Calculated properties

orthorhombic Ca2PdNiZn (#44), at 5 GPa; PBEsol; lowest q = 0 optical phonon frequency ν_opt (minus sign if imaginary) 106.8 1/cm
Ca2Pd2Si (Immm); PET-OMAD-S (machine-learned potential); G_VRH 32.15 GPa; modulus of elasticity (Hill average) 84.15 GPa; isotropic Poisson ratio (VRH) 0.309; isotropic aggregate V_P 4.699 km/s; polycrystalline shear wave velocity 2.471 km/s; Debye temperature from elastic constants 301.8 K
GaAl2N3 (Immm), +1.5% biaxial strain in the (010) plane; PBEsol on HSE06 bands + spin-orbit coupling; electron mobility averaged over all directions at room temperature 444.3 cm2/V·s; electron mobility at room temperature averaged over directions in the strained plane 480.4 cm2/V·s; μ_e at room temperature (⊥ strained plane) 372.1 cm2/V·s
MgO (Fm-3m), -2% uniaxial strain along [001]; CAM-B3LYP; theoretical E_g 10.1 eV; vs lab value: unstrained MgO (rock-salt, Fm-3m): band gap 7.8 eV (approximate)
Li12Bi3Sb (Pm-3m); PBEsol; average electron effective mass 0.34 m_0
RbAgO2 (Pmmm), on the lattice of KAgO2; PBEsol (remark: without LO-TO splitting); top zone-centre optical mode 597 1/cm
orthorhombic Ca4Ag3AuAs4 (#44), at the lattice parameters of Ca4Ag3AuP4; r2SCAN; lowest q = 0 optical phonon frequency ν_opt (minus sign if imaginary) -41.86 1/cm
Rb2PdAsP (P21/m), +1.2% biaxial strain in the (001) plane; r2SCAN; theoretical E_g 1.3 eV
rhombohedral Cs2RbRhF6 (#148); r2SCAN; optical anisotropy Δn (n_e − n_o) 0.000
KBaV2O6 (Fm-3m), on the lattice of KBaTa2O6; PBEsol+DMFT; maximum PM-phase persistent d-shell moment 0.242 μB; instantaneous d-shell moment (maximum over sites) 1.534 μB; mass enhancement m*/m 1.394
Sn9C (R3m); HSE06; theoretical E_g 0.0 eV
wurtzite ZnS (#186); HSE06; volume per atom 20 Å³ per atom; vs lab value: volume 19.81 Å³/atom (diffraction)
monoclinic Sr2MgAl3 (#8); r2SCAN; average bond length from Al to its 10 closest atoms 3.238 Å
cubic Ca6SnSe2S6 (#225); r2SCAN; lowest q = 0 optical phonon frequency ν_opt (minus sign if imaginary) 91.69 1/cm
ScRh2Ag (P4/mmm); BEEF-vdW; lowest q = 0 optical phonon frequency ν_opt (minus sign if imaginary) 98.08 1/cm
trigonal In4NPAs2 (#156); GFN1-xTB (tight binding); B_0 57 GPa